Simulation summary

[r2SCAN+rVV10] BiZn3O3F5 in P2/m: formation enthalpy = -2.02 eV atom⁻¹
[r2SCAN+rVV10] Ag2TiS3 in P3: B_0 = 79 GPa
[r²SCAN] TiNb15Co16Ge12Si4 in I-43m: V/N = 15.0 Å³ per atom
[r²SCAN] PdInSb in Aem2: shear elastic modulus = 31 GPa, modulus of elasticity = 84 GPa
[r²SCAN] Sr2TaN3 in C2/c: crystal density = 6.20 g/cm3, decomposition energy (negative if stable) = -156 meV per atom, E_coh = 5.68 eV atom⁻¹
[the study of doping limits (r2SCAN+rVV10, against HSE06's band edges)] Cs2Cu3InTe4 in Ibam: p-type pinning level E_pin − E_VBM = -0.38 eV, n-type doping limit (E_CBM − E_F) = 1.15 eV
[r²SCAN] CuAl2TaN4 in P-3m1, (10-11) surface: surface energy = 2.14 J/m2
[HSE06] TlGeF3 in R3m: calculated electronic band gap = 3.68 eV
[DD-r2SCANH with spin-orbit coupling] GeSi8C9 in I-4m2: calculated electronic band gap = 2.61 eV
[r²SCAN] Rb3Ba10Cu2Nb15O50 in P2/m, (001) surface: cation-site H2O adsorption energy = -0.82 eV, cation-site NH3 adsorption energy = -0.65 eV, E_ads(H2O) − E_ads(NH3) on a metal or metalloid ion = -0.17 eV
[an estimate of Ce³⁺'s light (PBEsol ΔSCF and a learned potential's force constants, scaled to measurement)] Li2CaMgAl2N4 in Pc: estimated E_em (Ce³⁺, 5d→4f) = 1.98 eV
[r2SCAN+U] Ca4LaV3O13 in P21/m, element: O: surface oxygen vacancy formation energy = 4.96 eV
[r2SCAN+U] Lu3Bi5O12 in P212121: crystal density = 9.25 g/cm3, decomposition energy (negative if stable) = 45 meV per atom
[r²SCAN] LiCa2Ni2 in R-3m (remark: the magnetic order is undecided): magnetic energy difference ΔE = E_other − E_FM (lowest-energy other order) = 1 meV per magnetic atom
[r²SCAN] Zr6Pd16Si7 in Fm-3m, interstitial Pd: binding energy E_b of one inserted Pd atom = 0.34 eV, volume occupied by a single inserted Pd atom = 12.4 Å3, net spin moment change of the simulation cell after inserting one palladium atom = 0.00 μ_B
[r²SCAN] Pt3ZnSi5 in C2/c: crystal density = 9.15 g/cm3, decomposition energy (negative if stable) = -21 meV per atom, E_coh = 5.16 eV atom⁻¹, DOS at E_F = 0.23 per eV per atom
[HSE06, as a correction to r2SCAN+rVV10] Ca2Hg5Cd5O10(OH)2Cl2 in R3m, (0001) surface: ionisation energy calculated with HSE06 = 8.68 eV, depth of the HSE06 conduction band edge below the vacuum level at the most stable surface = 6.28 eV
[r²SCAN] NiRu2Os7Cu6Zn2H2 in P3m1, (0001) surface, no spin: surface energy = 0.26 J/m2
[r2SCAN+U] Y7HfW7SiO32 in P1: shear elastic modulus = 67 GPa, modulus of elasticity = 175 GPa
[r²SCAN] TiW2Cr2Co5Ge5 in Imm2, (010) surface (remark: on (010), with the saddle 0.40 eV below the gas): NH3 dissociation barrier starting from the gas-phase molecule at the r2SCAN level = 0.00 eV
[HSE06] Bi5Ir3Mo12O48 in R3: calculated electronic band gap = 3.09 eV
[r²SCAN] K2Cr3S6 in C2/m: V/N = 21.5 Å³ per atom
[HSE06] La2MgO4 in P4/nmm: calculated electronic band gap = 4.74 eV
[HSE06] Ge2S3 in P-31m: calculated electronic band gap = 3.25 eV